Formula & Symmetry & experimental value & Theory & Remark & Bulk modulus B$_0$ [GPa] \\
\hline
Ca2NiAuN & P4/mmm & - & SevenNet-l3i5 (machine-learned potential) & - & 63 \\
CdSe & #136 & CdSe (P63mc): bulk modulus 53.4 GPa & GGA-PBEsol & - & 48 \\
Y$_3$ZnHgIn & #139 & - & GGA-PBEsol & - & 69 \\
Ti$_4$Ni$_4$In$_2$BiSb & #82 & - & GGA-PBEsol & - & 132 \\
Hf$_4$ZrCu & #123 & - & GGA-PBEsol & - & 113 \\
Zr$_2$Co$_2$Cu & #71 & - & PET-OMat-S (machine-learned potential) & - & 144 \\
LiCdGaTe$_3$ & #8 & - & MACE-MPA-0 (machine-learned potential) & - & 27 \\
Ba$_2$Ca$_2$P$_2$O & #139 & - & GGA-PBEsol & - & 53 \\
Ti$_2$Al$_3$Ag$_3$ & #6 & - & PET-OMat-S (machine-learned potential) & doubtful: the cells may differ in a second way, such as a distortion that only some of them made, so their differences needn't come from the stated change & 103 \\
Ti$_5$Te & #12 & - & GGA-PBEsol & - & 119 \\
CuAu-ordered CuInTe$_2$ & - & CuInTe2 (chalcopyrite, I-42d): bulk modulus 45.4 GPa & PET-OMAD-S (machine-learned potential) & - & 48 \\
SrCd$_2$C$_3$N$_6$ & #12 & - & PET-OMAD-S (machine-learned potential) & - & 79 \\
Cs$_2$Sn$_2$O$_3$ & #166 & - & MACE-MPA-0 (machine-learned potential) & - & 17 \\
Zr$_3$IrCuNiAl$_3$ & #174 & - & GGA-PBEsol & - & 151 \\
CsRbHfCl6 & F-43m & - & SG4 & - & 9 \\
La$_2$Zn$_3$InAl$_4$ & #38 & - & r²SCAN & - & 75 \\
Pb$_2$ZnO$_2$I$_2$ & #12 & - & rVV10 & - & 37 \\
Y4InGa3Se2 & Pm & - & PET-OMAD-S (machine-learned potential) & - & 74 \\
Ir4Cu & I4/m & - & GGA-PBEsol & - & 338 \\
Ga5NP3As & Imm2 & - & GFN1-xTB (tight binding) & - & 69 \\
W$_4$V$_2$CN$_5$ & #156 & - & PET-OMAD-S (machine-learned potential) & - & 345 \\
In$_5$As$_2$Sb$_3$ & #160 & - & GGA-PBEsol & - & 47 \\
γ′-TiNi$_3$ & - & - & GAM & - & 162 \\
Mg$_2$PdO$_4$ & #65 & - & GGA-PBEsol & - & 116 \\